First-principles data

| Compound | Symmetry | Method | Remark | Volume [Å3/atom] | experiment |
|---|---|---|---|---|---|
| GaP | #136 | DFT-PBEsol | - | 21.2 | GaP (F-43m): volume = 20.24 Å³/atom (diffraction) |
| IrRhCo$_{10}$Ni$_2$ | #6 | SevenNet-l3i5 (machine-learned potential) | - | 11.6 | - |
| In$_3$Al$_2$N$_3$P$_2$ | #8 | DFT-PBEsol | - | 16.6 | - |
| Ti$_2$Co$_5$Cu | #139 | DFT-PBEsol | - | 11.3 | - |
| KICl$_2$ | #15 | r²SCAN+D3(BJ)-ATM+SOC | - | 36.3 | KICl2 (P21/c): volume = 33.47 Å³/atom (diffraction) |
| Pt$_5$Pd | #123 | EAM (force field) | - | 15.0 | - |
| MgTaPt$_2$ | #123 | MACE-MPA-0 (machine-learned potential) | - | 16.2 | - |
| InSn$_3$ | #139 | DFT (r2SCAN) | doubtful: it relaxed to a cell whose proportions differ from the given one's by over 8% | 26.7 | - |
| ordered CdS$_{0.4}$Se$_{0.4}$Te$_{0.2}$ | #8 | DFT-PBEsol | - | 27.7 | - |
| ordered Sn$_4$As$_3$Se$_{0.5}$S$_{0.5}$ | #71 | SevenNet-0 (machine-learned potential) | - | 24.9 | - |
| CsRbIrClBr$_5$ | #44 | PET-OMat-S (machine-learned potential) | - | 34.9 | - |
| La$_6$IrRhO$_{14}$ | #12 | DFT-PBEsol | doubtful | 14.1 | - |
| ordered CsK$_{0.5}$Rb$_{0.5}$Se$_3$ | #8 | hybrid DFT (HSE06) | - | 36.7 | - |
| TaNiGa | #187 | PET-OMat-S (machine-learned potential) | - | 14.4 | - |
| CsYLuBr$_7$ | #38 | PET-OMat-S (machine-learned potential) | - | 36.3 | - |
| ordered Ta$_{0.5}$Nb$_{0.5}$I$_3$Br | #5 | r²SCAN+D3(BJ) | - | 34.7 | - |